Simulation summary

Formula; Symmetry; System; Method; Remark; Result; experiment
CuSeO₄ (copper selenate); Cmcm, orthorhombic; +0.75% uniaxial deformation along [100]; PBEsol; -; "highest spin magnetic moment among all atomic sites 0.632 μ_B; strain energy per atom 0.230 meV/atom; σ_uniaxial (tensile > 0) 0.946 GPa"; CuSeO4 (Pnma): ordered moment = 0.9 μB (for Cu, give or take 0.1, at 7.2 K, by neutron diffraction, on a powder)
VTaO₄ (vanadium tantalum oxide); Cmc2₁, orthorhombic; -; revTPSS; -; highest spin magnetic moment among all atomic sites 1.854 μ_B; -
LiNiO2; P4/mmm; on the lattice of LiTiO2; LDA+U; doubtful; highest spin magnetic moment among all atomic sites 1.551 μ_B; -
SrMn₂As₂ (strontium manganese arsenide); P-3m1, trigonal; -; HSE06; -; highest spin magnetic moment among all atomic sites 4.192 μ_B; ordered moment = 3.6 μB (trigonal CaAl2Si2-type, for Mn, neutron diffraction)
beta-manganese pyrovanadate; C2/m, monoclinic; +2.4% uniaxial deformation along [010]; PBE0; -; highest spin magnetic moment among all atomic sites 4.485 μ_B; unstrained Mn2V2O7 (alpha, triclinic, P-1): ordered moment = 5.19 μB (single crystal, for Mn, 4 K, single-crystal neutron diffraction refinement)
Co3AuSi6; R-3m; -; PBE; -; highest spin magnetic moment among all atomic sites 0.000 μ_B; -
Sr₂ZrMnO₆ (strontium zirconium manganese oxide); P4/mmm, tetragonal; -; AM05; not the ground state; highest spin magnetic moment among all atomic sites 2.655 μ_B; -
Ca₂CdNiO₆ (calcium cadmium nickel oxide); P4/mmm, tetragonal; lattice parameters set to Ca₂CuNiO₆ values; BLYP; doubtful; highest spin magnetic moment among all atomic sites 0.215 μ_B; -
Gd-Pd-Al compound GdPd₂Al; Pnma, orthorhombic; -; PBE+U; -; highest spin magnetic moment among all atomic sites 6.930 μ_B; -
Sr₃RhFeO₆ (strontium rhodium iron oxide); R-3c, rhombohedral; -; r2SCAN; -; highest spin magnetic moment among all atomic sites 4.020 μ_B; -
INdO; P4/nmm, tetragonal; at 2 GPa; r2SCAN; -; highest spin magnetic moment among all atomic sites 2.675 μ_B; -
Hf-Zr-Co-Ni compound Hf₂Zr₆Co₃Ni; C222, orthorhombic; -; PBE; -; highest spin magnetic moment among all atomic sites 0.000 μ_B; -
AsMn₂PS₆; -; 2D sheet, in-plane strain: +6%, biaxial; PBEsol; doubtful: the run may have ended in a false, metastable or unconverged electronic or spin state; "highest spin magnetic moment among all atomic sites 3.581 μ_B; strain energy per atom 68.95 meV/atom; mean in-plane stress (σxx + σyy)/2 (negative in compression) 2.520 N/m"; -
Fe3Pd2BiAs; Fd-3m; -; PBE; -; highest spin magnetic moment among all atomic sites 2.540 μ_B; -
VOCl (vanadium(III) oxychloride); Pmmn, orthorhombic; biaxial ε∥ = +1.5%, (001) plane; HSE06+D3(BJ); -; highest spin magnetic moment among all atomic sites 1.546 μ_B; unstrained VOCl (orthorhombic, Pmmn): ordered moment = 1.48 μB (for V, 4 K)
CuGeH₁₂N₂O₆; P-1, triclinic; lattice parameters set to H₁₂CuSnN₂O₆ values; PBEsol+D3; -; highest spin magnetic moment among all atomic sites 0.592 μ_B; -